crystal, symmetry, theory, cell volume per atom [Å³ per atom], observed
Ta2Se3S, P-6m2, r2SCAN+rVV10, 22, -
K2[B(OH)3](C2O4), Pnma, r2SCAN+rVV10, 12, "volume 12.13 Å³/atom (302 K, diffraction)"
At2Cs5H3, C2/m, r2SCAN+rVV10, 43, -
FeIrSc4, C2/c, r²SCAN, 20, -